Simulation summary

We ran r²SCAN on SnGeSi4 (I-4m2, No. 119) and found that its computed bandgap is 0.5 eV. We ran AM05 on NbMoVCrC2 (P4mm) (remark: doubtful: it includes the strain energy of another functional's geometry) and found that its mixing enthalpy with respect to P4mm NbMoCr2C2 and P4mm NbMoV2C2 is -24.75 meV atom⁻¹. We ran PET-OMAD-S (machine-learned potential) on Hf2SnC (hafnium tin carbide) (R3m, No. 160) and found that its enthalpy of formation is -0.8 eV per atom. When MoTa5 (P-3m1, No. 164) is calculated with r²SCAN, the 300 K lattice-scattering resistivity in the basal plane is 18.00 μΩ-cm, the phonon resistivity ρph parallel to c at T = 300 K is 20.00 μΩ-cm, the electron-phonon coupling strength λ is 0.681 and the electronic mean free path at T = 300 K is 4.182 nm. When Ag2HgSiS4 (I-42m) is calculated with optPBE-vdW, the electron effective mass is 0.13 m_e. We ran optB88-vdW on Ir2TaZr (Pm, No. 6) and found that its enthalpy of formation is -0.8 eV per atom. We ran GGA-PBEsol on YMg2As2 (P-3m1, No. 164) and found that its volume per atom is 22 Å³ per atom. When SnHfO4 (Cmmm, No. 65) is calculated with r2SCAN+D3(BJ)-ATM, the low-frequency dielectric constant is 16. When CaLaCoGa (F-43m) is calculated with GGA-PBEsol (remark: not the ground state), the lowest optical phonon frequency at Γ (imaginary shown as negative) is 61.59 1/cm. We ran optB86b-vdW on InSr2O3F (P4/nmm, No. 129) (at the lattice parameters of Ba2InO3F) and found that its computed direct gap Eg,dir is 2.514 eV. When SnPd2Au (P3m1, No. 156) is calculated with GGA-PBEsol, the lowest optical phonon frequency at Γ (imaginary shown as negative) is 48.53 1/cm. When Ta4Ti4SeS3 (I4mm, No. 107) is calculated with rVV10, the volume per atom is 18 Å³ per atom. We ran HSE on ZnLaAsO (R-3m, No. 166) and found that its computed direct gap Eg,dir is 1.778 eV. In the lab, ZnLaAsO (P4/nmm) shows an optical gap of 1.5 eV (direct allowed; weak absorption tail below 3 eV, assigned with bulk data and calculations, optical absorption). When Nb2O5 (Fdd2) is calculated with HSE, the computed bandgap is 5.5 eV. Experimentally, Nb2O5 (orthorhombic, Pbam) has a band gap of 3.5 eV. We ran PET-MAD-S 1.6 (machine-learned potential) on body-centered cubic elemental tantalum and found that its volume per atom is 18 Å³ per atom. As measured, Ta (Im-3m) has a volume of 18.06 Å³/atom (diffraction). When NbZrHf2N4 (P3m1, No. 156) is calculated with r²SCAN, the 300 K lattice-scattering resistivity in the basal plane is 145.4 μΩ-cm, the phonon resistivity ρph parallel to c at T = 300 K is 25.46 μΩ-cm, the electron-phonon coupling strength λ is 0.838 and the electronic mean free path at T = 300 K is 3.338 nm.